Simulation summary

Compound	Space group	Case	Theory	Remark	Calculated smallest direct gap [eV]	experimental value
fluorite TiO2	Fm-3m	-	SCAN	-	2.294	TiO2 (anatase, I41/amd): smallest direct gap = 3.5 eV
CuAu-ordered Ga₂SbAs	-	+1.5% biaxial strain in the (100) plane	r2SCAN	doubtful: the gap is so narrow that the bands may be crossed or inverted	0.027	unstrained GaAs0.5Sb0.5 (alloy, F-43m): band gap = 0.81 eV
monoclinic Pb₂O₃ (dilead trioxide)	No. 14	-	HSE06@PBE	-	2.115	-
tetragonal MgLa₂SiO₆	No. 123	-	HSE06@PBE	-	4.994	-
orthorhombic Pb₂TiHfO₆	No. 38	at 1.5 GPa	PBEsol	-	2.249	-
cubic Cs₄I₃Br	No. 229	at 6 GPa	HSE06	-	4.528	-
orthorhombic SrPbAsI	No. 25	-	PBE0@PBE	-	2.378	-
orthorhombic CdPdO₂	No. 53	-	HSE06@PBE	-	2.289	-
CdInS2Cl	P2/m	-	MS2	-	1.077	-
beta-tellurium(VI) oxide	-	at 10 GPa	GW (G0W0 from PBE)	-	3.062	-
orthorhombic BaPbSn₂O₆	No. 38	+1% biaxial strain in the (001) plane	HSE06@PBE	-	2.680	-
rhombohedral GeSi₄	No. 160	+2.25% shear strain between [11-20] and [1-100]	PBE	-	1.198	-
WSeTe	-	two-dimensional structure, +1% biaxial strain in its plane	PBE	-	1.175	-
GeSe (germanium(II) selenide)	-	two-dimensional structure, +1.5% biaxial strain in its plane	HSE06	-	1.671	-
tetragonal MgZnO₂	No. 115	at 4 GPa	GW (G0W0 from PBE)	-	3.901	MgZnO2 (alloy, P63mc): band gap = 4.5 eV (film)
orthorhombic InGaAlP₃	No. 44	-	HSE06	-	2.215	-
monoclinic CsLuC₂O₆	No. 15	-	PBEsol	-	4.580	-
orthorhombic ZrSnHf₂Si₄O₁₆	No. 71	-	PBE	-	2.135	-
Ca2ZrSnO6	P4/mmm	on the lattice of Pb2ZrSnO6	PBE	-	2.558	-
trigonal MgGeN₂ (magnesium germanium nitride)	No. 156	-	PBEsol	-	0.191	MgGeN2 (Pna21): band gap = 4.28 eV (film, optical transmittance)
trigonal Ge₅Si	No. 164	-1% biaxial strain in the (0001) plane	r2SCANh	-	0.865	-
tetragonal Zn₂SSe	No. 115	-	LDA	-	1.601	-
cubic Cs₂LiBiBr₆	No. 225	+0.5% uniaxial strain along [111]	PBE0@PBE	-	4.830	-
GaAlO3	R3m	+1.6% biaxial strain in the (11-20) plane	HSE06@PBE	-	4.570	GaAlO3 (alloy, R-3c): band gap = 6.45 eV (film, XPS energy-loss onset)